Calculated properties

| crystal | symmetry | case | expt. | functional | remark | result |
|---|---|---|---|---|---|---|
| Zr2SSe2Te | Pm, No. 6 | +0.8% uniaxial strain parallel to [001] | - | rVV10 | - | density of electronic states g(E) within roughly 0.2 eV on either side of the Fermi level 0.118 states/eV per atom; strain energy E_s 0.486 meV per atom; uniaxial normal stress (compression negative) 0.703 GPa |
| lithium potassium indium chloride Li2KInCl6 | R-3, No. 148 | - | - | LDA | doubtful: it includes the strain energy of another functional's geometry | formation energy per atom -1.77 eV/atom |
| Cd3MoN4 | Pmn21 | - | - | PBEsol | doubtful | harmonic average of the effective mass of holes over crystal directions 1.309 m_e |
| Ti-Mo-Nb-Ru compound Ti2MoNbRu4 | P4/mmm, No. 123 | - | - | r2SCAN | - | density of electronic states g(E) within roughly 0.2 eV on either side of the Fermi level 1.064 states/eV per atom |
| Ca2SSe | P4/mmm, No. 123 | - | - | B3PW91 | - | calculated VBM–CBM gap 3.59 eV |
| Mg-Rh-Pd-Zn compound MgRhPdZn | F-43m, No. 216 | - | - | PET-MAD-S 1.6 (machine-learned potential) | - | lowest q = 0 optical phonon frequency ν_opt (minus sign if imaginary) 153.9 1/cm |
| magnesite (magnesium carbonate) | - | at 15 GPa | MgCO3 (R-3c) at ambient pressure: a = 4.633, c = 15.018 Å (powder XRD), density 3.04 g/cm³ (298 K) | r2SCAN | - | lattice parameter a 4.526 Å; lattice constant c 14.10 Å; D_calc 3.357 g/cc; mean nearest-neighbor separation 1.426 Å; minimum distance from C to its nearest neighbors 1.279 Å; d_max from C to its first coordination shell 1.279 Å |
| cesium magnesium silver sulfide CsMgAgS2 | Cmme, No. 67 | +1.5% biaxial strain parallel to (010) | - | PET-OMAD-S+D3(BJ) (machine-learned potential) | without LO-TO splitting | highest Γ-point phonon frequency 393 1/cm |
| FePd (iron palladium) | Fddd, No. 70 | - | - | PBEsol | - | average volume per atom 13.2 A^3/atom |
| Ti2GeO6 | P-31m, No. 162 | - | - | r2SCAN | - | harmonic average of the effective mass of holes over crystal directions 1.004 m_e |
| Co-Sc compound CoSc2 | I4/mcm, No. 140 | - | volume 19.04 Å³/atom (diffraction) | SevenNet-0 (machine-learned potential) | - | average volume per atom 18.7 A^3/atom |
| Ag4CuAu3P4 | I-42m | - | - | PBEsol | - | D_calc 9.941 g/cc; mean nearest-neighbor separation 2.489 Å; lattice parameter a 5.778 Å; lattice constant c 12.11 Å; mean distance d_avg of the 9 nearest atoms from the P site 2.719 Å |
| Ti-Zn-Ga compound Ti2ZnGa3 | R-3m, No. 166 | - | - | WC | doubtful: it includes the strain energy of another functional's geometry | formation energy per atom -0.37 eV/atom |
| Ru-Ni-Zn compound RuNiZn2 | P4/mmm, No. 123 | - | - | HSE06 | - | lowest q = 0 optical phonon frequency ν_opt (minus sign if imaginary) 170.1 1/cm |
| SbCu | P6_3/mmc, No. 194 | - | - | TM | - | formation energy per atom -0.01 eV/atom |
| Sb2Ga2PAs3 | Pmm2 | - | - | PBEsol+D3(BJ) | - | formation energy per atom 0.21 eV/atom |
| Ir-Cu compound IrCu8 | I4/mmm, No. 139 | +0.75% uniaxial strain parallel to [110] | - | r2SCAN | - | lattice parameter a 7.641 Å; lattice constant c 3.647 Å; D_calc 10.93 g/cc; mean nearest-neighbor separation 2.518 Å; minimum distance from Ir to its nearest neighbors 2.569 Å; d_max from Ir to its first coordination shell 2.589 Å |
| potassium silver selenide KAgSe | P4/nmm, No. 129 | - | - | r2SCAN | - | lowest q = 0 optical phonon frequency ν_opt (minus sign if imaginary) 41.53 1/cm |
| Pt2NaKRb2C4 | Cm, No. 8 | - | - | mBEEF | doubtful: the cell isn't fully relaxed | average volume per atom 24.6 A^3/atom |
| indium gallium antimonide In2Ga3Sb5 | R3m, No. 160 | - | - | PET-OMAD-S (machine-learned potential) | - | lowest q = 0 optical phonon frequency ν_opt (minus sign if imaginary) 26.94 1/cm; average lattice thermal conductivity at 300 K 8.010 W/(m K); lattice contribution to the thermal conductivity normal to the c axis at 300 K 8.853 W/(m K); isotropic average of the lattice thermal conductivity tensor at 300 K in the absence of isotopic disorder 8.079 W/(m K) |
| SiS2 (silicon disulfide) | Pna2_1, No. 33 | biaxially strained by +1.5% in the (001) plane, cell otherwise fixed | - | HISS | - | lowest q = 0 optical phonon frequency ν_opt (minus sign if imaginary) 92.56 1/cm |
| Li2K2SeTe | P4mm, No. 99 | - | - | WC | - | calculated VBM–CBM gap 2.39 eV |
| Mg6Se5S | P-62m, No. 189 | - | - | r2SCAN | - | effective mass of electrons 0.38 m_e |
| Na3HF2 | Immm, No. 71 | uniaxially strained by +1.6% along [001], zero transverse strain | - | LDA | - | strain energy E_s 0.529 meV per atom; uniaxial normal stress (compression negative) 1.318 GPa |